Simulation summary

Calculations on GaSn2Bi in I-42d with r²SCAN+rVV10 yield an atomic volume of 33 Å^3/atom.
Calculations on Mg3Au2Zn in Cmmm with r²SCAN yield an atomic volume of 17 Å^3/atom.
Calculations on iron(III) oxybromide in Pmmn with r²SCAN+U yield an atomic volume of 19 Å^3/atom.
With r²SCAN, we obtain for SrIrAs2 in Cmcm an atomic volume of 21 Å^3/atom.
Calculations on PdTl2 in I4/mcm with r²SCAN yield an atomic volume of 23 Å^3/atom. Experimentally, it has a volume of 21.58 Å³/atom (diffraction).
With r²SCAN+rVV10, we obtain for SmLuO3 in Pnma an atomic volume of 14 Å^3/atom.
Calculations on MgSnP2 in I-42d with r²SCAN yield an atomic volume of 25 Å^3/atom.
With r²SCAN+rVV10, we obtain for Mg2Cd2Te3Se in C2 an atomic volume of 32 Å^3/atom.
With r²SCAN+rVV10, we obtain for CuIn4AlSe8 in P-42m an atomic volume of 27 Å^3/atom.
Calculations on Rb2Zn2O3 in P21/c with vdW-DF3-opt2 yield an atomic volume of 16 Å^3/atom.
Calculations on ZnGaPS in R3m with r²SCAN+rVV10 yield an atomic volume of 20 Å^3/atom.
With r²SCAN+rVV10, we obtain for K2GeP2 in Ibam an atomic volume of 28 Å^3/atom.
Calculations on Al4TiO8 in C2/m with HSE06 yield an atomic volume of 10 Å^3/atom.
With HSE06+D3, we obtain for Th3N4 in R-3m an atomic volume of 16 Å^3/atom. In the lab, it shows a volume of 16.94 Å³/atom (diffraction).
Calculations on CaCd2S3 in Imm2 with r²SCAN+rVV10 yield an atomic volume of 27 Å^3/atom.
Calculations on Ga2Si2O7 in P21/c with r²SCAN yield an atomic volume of 11 Å^3/atom.
Calculations on Ni3Zn in Pm-3m with r²SCAN yield an atomic volume of 11 Å^3/atom.
With PBEsol, we obtain for NiZr2N2 in I4/mmm an atomic volume of 12 Å^3/atom.
Calculations on CaVO2 in I41/amd with r²SCAN+U yield an atomic volume of 12 Å^3/atom.
Calculations on AgAlSnTe4 in I-4 with HSE06 yield an atomic volume of 34 Å^3/atom.
Calculations on calcia with r²SCANh yield an atomic volume of 14 Å^3/atom. Measurements on CaO (Fm-3m) find a volume of 13.92 Å³/atom (298 K, diffraction).
Calculations on NaAg2AsSe4 in I-42m with r²SCAN+rVV10 yield an atomic volume of 26 Å^3/atom.
Calculations on SrNb5Se8 in C2/m with r²SCAN yield an atomic volume of 21 Å^3/atom.
Calculations on Li2Au6In in P42/mnm with r²SCAN yield an atomic volume of 17 Å^3/atom.
Calculations on Tl4Si5O12 in C2/c with r²SCAN yield an atomic volume of 17 Å^3/atom. As measured, it has a volume of 16.57 Å³/atom (293 K, diffraction).
With r²SCANh, we obtain for SrTi6O13 in P-1 an atomic volume of 11 Å^3/atom.
Calculations on AlBN2 in Pmc21 with HSE06 yield an atomic volume of 8 Å^3/atom.
With r²SCAN, we obtain for orthorhombic Ni3Sn2 an atomic volume of 15 Å^3/atom.
Calculations on Mo2Te3Se in P3m1 with rev-vdW-DF2 yield an atomic volume of 24 Å^3/atom.
Calculations on cubic double perovskite lead magnesium tungstate with r²SCAN yield an atomic volume of 13 Å^3/atom. When Pb2MgWO6 (Pnma) is measured, the volume is 12.90 Å³/atom (diffraction).
Calculations on Ca3Al2Si2 in Immm with r²SCAN yield an atomic volume of 24 Å^3/atom. In the lab, Ca3Al2Si2 (Immm) shows a volume of 23.85 Å³/atom (diffraction).
With HSE06, we obtain for BaDy2PdO5 in P4/mbm an atomic volume of 14 Å^3/atom. Experimentally, it has a volume of 13.93 Å³/atom (diffraction).